DFT results

Compound & Symmetry & Case & Functional & Remark & Result & measured \\
\hline
tetragonal Al-La-Zn-In compound AlLaZnIn$_{2}$ & I$\bar{4}$m2 & - & PET-MAD-S 1.6 (machine-learned potential) & without LO-TO splitting & highest phonon wavenumber at q = 0 (without LO–TO splitting) 254 1/cm & - \\
4H-germanium & - & +1.2% biaxial strain in the (11-20) plane & r2SCAN & - & volume 23 Å³ per atom & unstrained Ge (Fd-3m): volume 22.63 Å³/atom (298 K, diffraction) \\
rhombohedral HgZn$_{5}$S$_{4}$Te$_{2}$ & R3 & - & GLLB-SC & - & conduction-band effective mass 0.15 mₑ & - \\
tetragonal indium aluminum gallium selenide (In$_{2}$AlGaSe$_{4}$) & I$\bar{4}$2m & - & PBEsol & - & density of electronic states g(E) within roughly 0.2 eV on either side of the Fermi level 0.096 states/eV per atom & - \\
tetragonal Ta-Cu compound TaCu & P4/mmm & - & LDA & - & density of electronic states g(E) within roughly 0.2 eV on either side of the Fermi level 0.800 states/eV per atom; ⟨v$_{F}$⟩ 5.473 10⁵ m/s & - \\
Mg4Pt3AuSb4 & P-43m & - & PBEsol & - & θ$_{D}$ from elastic constants 246.4 K & - \\
Mg3Mn3Se4Te2 & P3m1 & on the lattice of Mg3Zn3Se4Te2 & r2SCAN & without LO-TO splitting & highest phonon wavenumber at q = 0 (without LO–TO splitting) 326 1/cm & - \\
triclinic AgTlSnClF$_{5}$ & P1 & - & optB88-vdW & - & enthalpy of mixing ΔH$_{mix}$ from the P312 end members AgTlSnF$_{6}$ and AgTlSnCl$_{6}$ -9.809 meV atom⁻¹ & - \\
trigonal zirconium cobalt phosphide (ZrCo$_{2}$P$_{2}$) & P$\bar{3}$m1 & - & LDA & doubtful: it includes the strain energy of another functional's geometry & heat of formation -1.1 eV per atom & - \\
tetragonal In$_{3}$BN$_{2}$P$_{2}$ & P$\bar{4}$m2 & +1.5% biaxial strain in the (001) plane & PET-OMAD-S (machine-learned potential) & - & energy relative to the unstrained structure 3.376 meV atom⁻¹; avg. in-plane stress (+ = tension) 2.056 GPa & - \\
SnC3Si6 & Cm & - & PET-OMAD-S (machine-learned potential) & - & heat of formation 0.3 eV per atom & - \\
rhombohedral BiSbIn$_{2}$O$_{6}$ & R3 & - & PBEsol & - & volume 14 Å³ per atom & - \\
cubic CsRbKIrBr$_{6}$ & F$\bar{4}$3m & - & PBEsol & - & direction-averaged optical dielectric constant 3.493; zero-frequency electronic refractive index (directional average) 1.869; signed birefringence (n$_{ε}$ − n$_{ω}$) 0.000 & - \\
tetragonal lanthanum germanide (La$_{3}$Ge) & I4/mmm & - & r2SCAN & doubtful & Drude plasma frequency for light polarized along c 4.400 eV & - \\
La2CF2 & P-3m1 & - & WC & - & calculated direct gap E$_{g}$,dir 0.766 eV & - \\
monoclinic Sr$_{2}$Zn$_{2}$In$_{2}$CdGa$_{3}$ & C2 & - & r2SCAN & - & volume 23 Å³ per atom & - \\
tetragonal yttrium niobate (YNbO$_{4}$) & I4$_{1}$/amd & +4.5% shear strain between [100] and [001] & B1WC & - & calculated band gap 5.5 eV & unstrained YNbO4 (C2/c): band gap 4.4 eV (transmittance) \\
tetragonal Ti-Al compound Ti$_{4}$Al$_{3}$ & I4/mmm & - & PBEsol & - & bulk resistivity at room temperature 70 μΩ·cm & - \\
orthorhombic W-Ni compound WNi$_{2}$ & Immm & +2% biaxial strain in the (001) plane & HSE06 & - & calculated band gap 0.0 eV & - \\
tetragonal barium copper gold oxide (Ba$_{2}$CuAuO$_{4}$) & P4/mmm & -2% biaxial strain in the (100) plane & HSE06 & - & calculated band gap 0.0 eV & - \\
orthorhombic calcium tin telluride (CaSn$_{2}$Te$_{3}$) & Immm & - & PBEsol & doubtful: it relaxed to a cell whose proportions differ from the given one's by over 8% & volume 31 Å³ per atom & - \\
trigonal Ca-La-Zn-Cu compound CaLaZnCu & P3m1 & - & PBEsol & - & calculated band gap 0.0 eV & - \\
tetragonal Cs$_{2}$ZnSiTe$_{4}$ & I$\bar{4}$2m & - & ωB97X & - & calculated band gap 6.3 eV & - \\
dolomite-type SrMgC$_{2}$O$_{6}$ & - & - & r2SCAN & - & lattice parameter along the a axis 4.912 Å; lattice constant c 16.45 Å; crystal density 3.361 g cm⁻³; average nearest-neighbour interatomic distance 1.491 Å; min. Sr–1NN distance 2.556 Å; longest Sr bond length in the first coordination shell 2.556 Å & - \\